According to r2SCAN+rVV10, Ir3Ru (space group #123) has an average DOS within approximately ±0.4 eV of the Fermi level of 0.866 states/eV per atom. According to HISS, Al4PAsSb2 (space group #156) has an electron band mass of 0.23 m0. At the r2SCAN+rVV10 level, a nanosheet of scandium(III) selenide (space group #166) (1 layer) shows a valence band maximum below the vacuum level of 6.67 eV. At the DFT-PBEsol level, BaLi2P2 (space group #69) shows a density of 3.622 g/cm^3, an average nearest-neighbor distance ⟨d_NN⟩ of 2.616 Å and an average distance between P and its 5 nearest neighbours of 2.533 Å. According to DFT-HSE06, the (110) surface of Zr4MnRh3 (space group P4/mmm) (11.4 Å film) has a theoretical band gap of 0.00 eV. According to rev-vdW-DF2, a nanosheet of SnHfS2Te2 (space group #10) (1 layer) has an E_f of -0.63 eV atom⁻¹. According to DFT-r2SCAN, a RuMoNb6(100) slab (space group #139) (6.8 Å film) has a surface energy σ of 2.60 J/m². According to mTASK, Ag substituting for Pt (next to 5 Al and 7 Pt) in Pt5Al3 (space group Pbam) (1 in 20) has an average DOS within approximately ±0.4 eV of the Fermi level of 0.270 states/eV per atom. At the OFR2 level, the neutral point defect v_Ta in Ni9TaSi2 (space group #123) (48-atom cell, from the pure elements) (remark: doubtful: it includes the strain energy of another functional's geometry) shows a formation energy E_f of 2.50 eV. According to r2SCAN+D3(BJ), the neutral point defect Br_i in PbBrI (space group #166) (24-atom cell) has a cell spin magnetic moment of 1 μB and a highest spin moment of any atom of 0.266 μB. According to DFT-r2SCAN, the (11-20) surface of PtAuAg2 (space group P-6m2) (8.4 Å film) has a surface energy σ of 1.31 J/m². At the DFT-PBEsol level, Si substituting for Sb in In3SbS6 (space group P21/m) (1 in 4) shows a cell spin magnetic moment of 1 μB. At the DFT-PBEsol level, CoRhAs2S2 (space group P21) shows an electron band mass of 0.59 m0. At the DFT-PBEsol level, a Mo3Ti(010) slab (space group #65) (11.2 Å film) shows a surface energy σ of 2.83 J/m². According to OFR2, Zr3Co2PdAl3 (space group P-62m) (remark: doubtful: it includes the strain energy of another functional's geometry) has an E_f of -0.64 eV atom⁻¹. At the DFT (LDA) level, the neutral point defect Te_Zn (next to 3 Se and 1 Te) in Zn2SeTe (space group #156) (36-atom cell) shows a theoretical energy separation between the highest filled and lowest empty states of 0.211 eV. At the SevenNet-l3i5 (machine-learned potential) level, the neutral point defect Au_Ga (site 2 of 3) in Ga3AuCa4 (space group #25) (32-atom cell, from the pure elements) (remark: doubtful: it relaxed to a cell whose proportions differ from the given one's by over 8%) shows a formation energy E_f of -0.64 eV. According to DFT-PBEsol, the neutral point defect Ni_Sn (6-fold site) in Sn4Ni3 (space group #166) (28-atom cell, Sn-rich) has a formation energy E_f of 2.91 eV. At the HSE12s level, a (11-20)-oriented surface of kotulskite (palladium monotelluride) (space group #194) (6.2 Å film) shows a theoretical band gap of 0.00 eV. Experimentally, bulk PdTe (P63/mmc) has a band gap of 0 eV (a metal, no gap). At the DFT-r2SCAN level, the neutral point defect Sr_i in In3Mg5Sr2 (space group #115) (30-atom cell, from the pure elements) (remark: doubtful) shows a formation energy E_f of 0.14 eV. According to HSEsol, a nanosheet of ZrSe2I2 has a theoretical width of the largest electronic gap close to E_F of 2.165 eV and a theoretical energy separation between the highest filled and lowest empty states of 2.165 eV. According to PET-OMat-S (machine-learned potential), AgPSe (space group #62) has a G_Hill of 12.90 GPa, a modulus of elasticity (Hill average) of 35.36 GPa, a highest phonon frequency at q = 0 for the cell used in the calculation of 398.9 cm^-1, a Poisson's ratio (Voigt–Reuss–Hill average) of 0.370, a longitudinal sound velocity v_l (polycrystalline) of 3.487 km/s and a shear sound speed (polycrystalline) of 1.583 km/s. At the r2SCAN+SOC level, a PtIr5(110) slab (space group #123) (5.8 Å film) shows a WF of 5.51 eV. According to GAM, the (110) surface of Fe3Co2Ni3 (space group P4mm) (5.2 Å film) has a WF of 4.39 eV.